Calculated properties

Within r²SCAN, Ga3AlN3Sb (P3m1) is found to have a ΔH_f of -0.38 eV per atom.
As2Te2Se (Immm) was studied in r²SCAN+SOC, where its ΔH_f equals 0.06 eV per atom.
Rh2CdIn3 (Fmmm) was studied in HSE, where its ΔH_f equals -0.49 eV per atom.
Within rSCAN, MnRhPtZn (F-43m) (remark: doubtful: it includes the strain energy of another functional's geometry) is found to have a ΔH_f of -0.59 eV per atom.
Li2SnSSe2 (Imm2) was studied in GGA-PBEsol, where its ΔH_f equals -0.82 eV per atom.
Within HSE, TaVIr10 (C2/m) is found to have a ΔH_f of -0.45 eV per atom.
Al5P3As2 (I-4m2) was studied in GGA-PBEsol, where its ΔH_f equals -0.51 eV per atom.
SrGe5Te6 (C2/m) was studied in r²SCAN, where its ΔH_f equals -0.28 eV per atom.
Within HSE, InSbO3 (R3m) is found to have a ΔH_f of -1.43 eV per atom.
MgSn3S2Se2 (R-3m) was studied in GGA-PBEsol, where its ΔH_f equals -0.65 eV per atom.
MgPtPd2 (P4/mmm) was studied in GGA-PBEsol, where its ΔH_f equals -0.49 eV per atom.
Within HSE, CaPt6B2 (P6/mmm) (remark: doubtful: it includes the strain energy of another functional's geometry) is found to have a ΔH_f of -0.70 eV per atom.
Within GGA-PBEsol, RuAg3 (P-6m2) is found to have a ΔH_f of 0.32 eV per atom.
Within r²SCAN, ZrNiAgAl (P-3m1) is found to have a ΔH_f of -0.38 eV per atom.
Within OFR2, sinoite (disilicon dinitride oxide) is found to have a ΔH_f of -1.69 eV per atom. As measured, Si2N2O (Cmc21) has a formation enthalpy of -888 kJ/mol (powder, 298.15 K, Knudsen-cell mass spectrometry).
K2PbSnCl6 (R3) was studied in r²SCAN+rVV10+SOC, where its ΔH_f equals -1.66 eV per atom.
TiTa2VC2 (Pm) was studied in GGA-PBEsol, where its ΔH_f equals -0.62 eV per atom.
Within GGA-PBEsol, Ag2CuBiO4 (P1) is found to have a ΔH_f of -0.40 eV per atom.
MoRh2Cu (I4/mmm) was studied in MACE-MPA-0 (machine-learned potential), where its ΔH_f equals -0.14 eV per atom.
TiNi2Sn (Fm-3m) was studied in HSE, where its ΔH_f equals -0.52 eV per atom. Experimentally, TiNi2Sn (Fm-3m) has a formation enthalpy of -187 kJ/mol (298 K, direct reaction calorimetry).
Within SevenNet-l3i5 (machine-learned potential), Ag3Au3O4 (R-3m) is found to have a ΔH_f of -0.04 eV per atom.
Within WC, Ti2NbSi2 (P4/mbm) is found to have a ΔH_f of -0.82 eV per atom.
Ca2Au3Si (R-3m) was studied in GGA-PBEsol, where its ΔH_f equals -0.62 eV per atom.
TiTaN2 (Pmmn) was studied in LDA (remark: doubtful: it includes the strain energy of another functional's geometry), where its ΔH_f equals -1.78 eV per atom.
RbTaSe2 (P-6m2) was studied in HSE (remark: doubtful: it includes the strain energy of another functional's geometry), where its ΔH_f equals -0.99 eV per atom.
Within HSE, FePdAl2 (P4/mmm) is found to have a ΔH_f of -0.51 eV per atom.
Within r²SCAN, La3N2S (P-3m1) is found to have a ΔH_f of -1.86 eV per atom.
MgTi5 (P-6m2) was studied in PET-MAD-S 1.6 (machine-learned potential), where its ΔH_f equals 0.06 eV per atom.
Ba4SnGeSeS7 (P1) was studied in MACE-MPA-0+D3(BJ) (machine-learned potential), where its ΔH_f equals -1.55 eV per atom.
Within LDA, Lu2B2O4SeS (Cm) (remark: doubtful: it includes the strain energy of another functional's geometry) is found to have a ΔH_f of -2.67 eV per atom.
Sr2IrAgC (P4/mmm) was studied in GGA-PBEsol, where its ΔH_f equals -0.18 eV per atom.
Within PET-MAD-S 1.6 (machine-learned potential), BeHg3S4 (P-43m) is found to have a ΔH_f of -0.46 eV per atom.